Computed values

1. orthorhombic AgTlSe (space group Pnma), -2.4% (010) biaxial strain: PBEsol+D3(BJ) computed bandgap energy 0.36 eV
2. PbB2ZrS3O3 (space group P1): DFT-HSE06 computed bandgap energy 3.32 eV
3. monoclinic PtNi$_5$ (space group P2/m): r2SCAN+rVV10 computed bandgap energy 0.00 eV
4. CaF2-type platinum dialuminide, applied [001]–[110] shear of +1.12%: r2SCAN+rVV10 computed bandgap energy 0.00 eV; vs expt.: unstrained PtAl2 (Fm-3m): band gap 0 eV (a metal, no gap)
5. rock-salt barium oxide, external pressure of 1 GPa: LC-ωPBE computed bandgap energy 8.47 eV; vs expt.: BaO (Fm-3m) at ambient pressure: band gap 4.2 eV (single crystal)
6. TiAu4Zn3 (space group P4/mmm): AM05 computed bandgap energy 0.00 eV
7. triclinic InAu$_2$AsTe$_4$ (space group P1): DFT-HSE06 computed bandgap energy 0.77 eV
8. GeSiC2 (space group P-4m2), -1.2% biaxial strain in the (001) plane: PBE0 computed bandgap energy 3.05 eV
9. ReRh2 (space group Cmcm), -2% biaxial strain in the (010) plane: DFT-HSE06 computed bandgap energy 0.00 eV
10. rhombohedral Ca$_4$As$_2$HBr (space group R-3m), in the Sr$_4$As$_2$HBr lattice: LDA (VWN) computed bandgap energy 1.64 eV
11. monoclinic Ga$_2$SnTe$_4$ (space group C2/m): TM computed bandgap energy 0.00 eV
12. rhombohedral Ba$_2$LaNbO$_6$ (space group R-3): DFT-PBEsol computed bandgap energy 3.23 eV
13. scheelite-type YVO4 (space group I41/a), -1% biaxial strain in the (100) plane: DD-RSH-CAM computed bandgap energy 5.77 eV; vs expt.: unstrained YVO4 (I41/amd): band gap 3.5 eV (host of activated phosphor)
14. trigonal LaAuZnAs$_2$ (space group P3m1): DFT-r2SCAN computed bandgap energy 0.00 eV
15. rhombohedral tellurium trioxide (space group R-3c): DFT (LDA) computed bandgap energy 1.43 eV; vs expt.: band gap 3.25 eV (VF3-type rhombohedral (phase I, beta-TeO3), powder)
16. CdAlCl4 (space group P-1): HSE06+D3(BJ) computed bandgap energy 3.83 eV
17. K2O (space group P42/mnm): ωB97X computed bandgap energy 6.24 eV
18. NbRuPd (space group P63/mmc): vdW-DF-cx computed bandgap energy 0.00 eV
19. trigonal MoVN (space group P3m1), in the TiVN lattice: DFT-HSE06 computed bandgap energy 0.00 eV
20. AcCuOTe (space group P4/nmm), -1% biaxial strain in the (001) plane: DFT-PBEsol computed bandgap energy 1.07 eV
21. orthorhombic Ag$_2$POF$_5$ (space group Imm2), in the Ag$_2$AsOF$_5$ lattice: GW (G0W0@r2SCAN) computed bandgap energy 5.33 eV
22. orthorhombic SnPbSi$_2$O$_8$ (space group Cmmm): DFT-HSE06 computed bandgap energy 2.73 eV
23. tetragonal LiBSe$_2$ (space group I-42d), external pressure of 1.5 GPa: DFT-r2SCAN computed bandgap energy 2.32 eV
24. tetragonal Cu$_2$AlGaS$_4$ (space group I-4): DFT-HSE06 computed bandgap energy 2.60 eV
25. orthorhombic ordered Rb$_{0.5}$Cs$_{0.5}$O$_3$ (space group Cmmm): DFT-HSE06 computed bandgap energy 0.00 eV
26. LaNi2Si (space group R-3m): DFT-HSE06 computed bandgap energy 0.00 eV
27. monoclinic W$_2$TaMo$_3$ (space group P2/m), in the Ti$_2$TaMo$_3$ lattice: MS-PBEl computed bandgap energy 0.00 eV
28. trigonal Y$_3$AuZn$_2$ (space group P-3m1): rev-vdW-DF2+U+SOC computed bandgap energy 0.00 eV
29. tetragonal Ti$_3$Fe$_2$Zn (space group P4/mmm), external pressure of 2.5 GPa: HSEsol computed bandgap energy 0.00 eV
30. tetragonal Lu$_2$PdAg (space group P4/mmm), ε_[110] = +1%, uniaxial: DFT-HSE06 computed bandgap energy 0.00 eV
31. tetragonal IrNiSb (space group P4/nmm): vdW-DF2 computed bandgap energy 0.00 eV
32. tetragonal Tl$_2$TeS$_4$ (space group I4/m): revM11 computed bandgap energy 6.31 eV